Calculated properties

Calculations on gray antimony (Sb) (+2% biaxial strain in (0001), no Poisson relaxation) with DFT (PBE) yield a frequency of the lowest Γ-point optical mode (negative values denote imaginary frequencies) of 97.29 cm-1.
Calculations on Sr3Bi2O8 (#166) with r2SCAN meta-GGA (remark: without LO-TO splitting) yield a maximum zone-center phonon frequency (no LO-TO splitting) of 732 cm-1.
Calculations on HfNbTi2O8 (Cmm2) with DFT (PBEsol) (remark: doubtful) yield a D(E) averaged from about 0.4 eV below to about 0.4 eV above EF of 0.345 states/eV per atom and a spin polarization near the Fermi level of 37.84 %.
With PBE0@PBE, we obtain for CdSnS2 (#160) a computed minimum direct band gap of 1.043 eV.
With GFN1-xTB (tight binding), we obtain for Ge2Si5C5 (#8) (shear strain of +3.38% between the [010] and [100] directions) a computed Eg of 0.00 eV.
With DFT (PBEsol), we obtain for Hg2SSe (P-4m2) a B0 of 55 GPa.
Experiment gives MnTe (P63/mmc) a density of 6 g/cm³ (hexagonal, 298 K) and a = 4.143 Å (α, NiAs type, 293 K). With DFT (PBE), we obtain for alpha-MnTe (remark: not the ground state) a calculated density of 6.608 g cm⁻³, a mean nearest-neighbour (NN) spacing of 2.856 Å, an a-axis lattice constant of 4.229 Å, a lattice constant c of 5.924 Å and a Mn-site bond length averaged over the 8 nearest neighbours of 2.882 Å.
Calculations on PbSnCS (#156) with MACE-MPA-0 (machine-learned potential) (remark: doubtful: it includes the strain energy of another functional's geometry) yield a ΔEf of 0.51 eV per atom.
Calculations on BaPd2Ge2 (#139) (at p = 8 GPa) with WC yield a D(E) averaged from about 0.2 eV below to about 0.2 eV above EF of 0.742 states/eV per atom.
In the lab, unstrained PtTe (R-3m) shows a volume of 22.65 Å³/atom (diffraction). With PBE+D3(BJ), we obtain for PtTe (#166) ((0001)-plane biaxial strain: +2%) an atomic volume of 22.5 Å³ per atom.
With r2SCAN meta-GGA, we obtain for a sheet of NiH2O2 a reciprocal of the direction-averaged inverse hole effective mass of 1.163 m_e and a maximum local spin moment of 1.687 μB.
Calculations on cubic CaVO3 (#221) (at p = 6 GPa) with DFT (PBE) yield an atomic volume of 10.7 Å³ per atom.
With DFT (PBE), we obtain for MgTe (#186) a frequency of the lowest Γ-point optical mode (negative values denote imaginary frequencies) of 30.97 cm-1.
With DFT (PBE), we obtain for TiVSi4 (#38) (under uniaxial strain of +3% in the [001] direction) a D(E) averaged from about 0.2 eV below to about 0.2 eV above EF of 0.538 states/eV per atom, a strain-induced change in total energy of 5.053 meV/atom and a tension-positive uniaxial stress of 4.123 GPa.
With DFT (PBEsol), we obtain for ordered Cs0.5K0.5Br (#164) a stiffness matrix element C13 of 9.48 GPa, a stiffness matrix element C33 of 26.96 GPa and a stiffness matrix element C44 of 9.21 GPa.
With PBE+D3(BJ), we obtain for ScBP2 (#164) (under uniaxial strain of -1.5% in the [0001] direction) an atomic volume of 13.7 Å³ per atom.
With DFT (PBE), we obtain for ScIn2GaO6 (#146) ((0001)-plane biaxial strain: +2.4%) a computed Eg of 2.02 eV.
With WC, we obtain for ordered Ge1.5Si1.5N4 (#9) ((100)-plane biaxial strain: -1.5%) a computed minimum direct band gap of 3.539 eV.
With DFT (PBEsol), we obtain for K2MgHfO4 (C2/m) (-2% uniaxial strain along [001]) (remark: doubtful) a reciprocal of the direction-averaged inverse hole effective mass of 1.843 m_e.
Calculations on ordered Sn0.25Si0.75O2 (#65) (uniaxial strain ∥ [100]: +2.4%, transverse dimensions constant) with rigid-ion Morse (force field) yield a strain-induced change in total energy of 7.262 meV/atom and a tension-positive uniaxial stress of 10.12 GPa.
With DFT (PBE), we obtain for Au2NaClBr2 (#156) (at p = 0.5 GPa) a frequency of the lowest Γ-point optical mode (negative values denote imaginary frequencies) of -79.11 cm-1.
Calculations on Hg2AsBr (#160) with DFT (PBE) yield a computed Eg of 0.00 eV.
As measured, unstrained ZnTe (sphalerite, F-43m) has an electronic permittivity of 7.28. With DFT (PBE), we obtain for ZnTe (F-43m) (-1.5% biaxial strain in the (001) plane) (remark: doubtful) an average ε∞ of 9.060.
With r2SCAN meta-GGA, we obtain for Ta3Mo5 (#47) ((010)-plane biaxial strain: -3%) an atomic volume of 16.0 Å³ per atom.